Computed values

Ta3C2P (No. 194) by r2SCAN => density of states within about 0.4 eV of the Fermi energy 0.344 states/eV per atom
ordered In0.5Al0.25Ga0.25Te0.75Se0.25 (No. 8) by r2SCAN => In2AlGaSe4–In2AlGaTe4 mixing energy (Cm endmembers as reference) -0.290 meV/atom
VSi (No. 62) by r2SCAN => atomic volume 13.0 Å³ per atom
RuPtGaGe (No. 216) by OFR2 => density of states within about 0.2 eV of the Fermi energy 1.004 states/eV per atom, mean Fermi speed 2.988 10⁵ m/s
zinc-blende GaAs (No. 216), +1.2% uniaxial strain along [111] by N12-SX => calculated band gap 1.27 eV; vs experimental value: unstrained GaAs (sphalerite, F-43m): band gap 1.43 eV (at Γ)
Mn2CoGa (F-43m), +1.2% biaxial strain in the (001) plane by PBEsol (remark: doubtful; without LO-TO splitting) => highest optical phonon frequency at Γ 285 1/cm
Rb2CdF2Cl2 (No. 139) by r2SCAN+D4 (remark: without LO-TO splitting) => highest optical phonon frequency at Γ 325 1/cm
TiTaCu (P4/nmm) by PET-OMat-S (machine-learned potential) => B0 140 GPa
W3VC4 (No. 25) by BEEF-vdW => density of states within about 0.2 eV of the Fermi energy 0.454 states/eV per atom
HfZrZn2 (Fm-3m) by LDA => density of states within about 0.2 eV of the Fermi energy 0.273 states/eV per atom, mean Fermi speed 3.893 10⁵ m/s
ZrCuGe2 (P4/nmm) by HSE06 => calculated band gap 0.00 eV
γ-MgH2 (Pbcn), started as Pca21 by PET-OMAD-S (machine-learned potential) => atomic volume 9.8 Å³ per atom; vs experimental value: MgH2 (P42/mnm): volume 10.27 Å³/atom (diffraction)
SrGaAlS4 (No. 125) by PBEsol+D3 => me* 0.35 m₀
Cs2KIrBr6 (No. 225) by PBEsol => me* 0.57 m₀
ordered Ga0.2Sc0.8N (No. 87) by AK13 => hole effective mass (harmonic mean over directions) 0.449 m₀
Hf2ScMn3Ge3 (No. 38) by PET-OMat-S (machine-learned potential) => polycrystalline transverse sound velocity 2.749 km s⁻¹, Debye temperature from elastic constants 360.3 K
ordered YHf0.25Zr0.75Sb (No. 12) by r2SCAN => calculated band gap 0.00 eV
Hf2S (No. 194), +1.5% biaxial strain in the (0001) plane, other dimensions held by HSE06 => density of states within about 0.2 eV of the Fermi energy 0.313 states/eV per atom, strain energy 8.212 meV/atom, average of the two in-plane principal stresses (tension taken as positive) 4.402 GPa
Ru3As7P5 (P1), +1% uniaxial strain along [010] by HSE06 => calculated lowest direct band-gap energy E_dir 1.814 eV
Y2CuGe (Amm2) by PBEsol => softest optical mode frequency at q = 0 (negative if unstable) 109.7 1/cm
ZrPtZn (No. 63) by HSE03 => atomic volume 17.5 Å³ per atom
RbScS2 (No. 194) by SOGGA => calculated band gap 1.62 eV
Ba2ZnO3 (No. 71) by PBEsol => atomic volume 17.3 Å³ per atom; vs experimental value: Ba2ZnO3 (C2/c): volume 17.36 Å³/atom (diffraction)
ordered GaTe0.5S0.5 (No. 164), +4.5% shear strain between [1-100] and [0001] by r2SCAN+D3(BJ) => average nearest-neighbor distance 2.460 Å, shortest S–X distance (X in the first shell) 2.408 Å, maximum distance from S to its first-shell neighbors 2.408 Å
phi-AgIn2, -4.5% biaxial strain in the (110) plane, other dimensions held by r2SCAN (remark: without LO-TO splitting) => highest optical phonon frequency at Γ 213 1/cm
KCd2InTe2Se2 (No. 42) by r2SCAN => me* 0.14 m₀
HgMn3STe3 (Amm2), on the lattice of HgZn3STe3 by PBEsol (remark: without LO-TO splitting) => highest optical phonon frequency at Γ 326 1/cm
AgBiSTe (R3m) by LDA => atomic volume 24.2 Å³ per atom
ordered In0.5GaAl0.5O3 (No. 148) by MACE-MPA-0 (machine-learned potential) => atomic volume 10.8 Å³ per atom
Ba2MgCaSe4 (No. 10) by AM05 => calculated band gap 1.71 eV
LaMgPtGe2 (I-4m2) by PBEsol => formation energy -0.85 eV/atom
ordered Ba0.5Sr0.5PbO3 (No. 121) by AM05 (remark: doubtful: the cell and its end members may not have kept one structure) => BaPbO3–SrPbO3 mixing energy (I4/mcm endmembers as reference) 0.323 meV/atom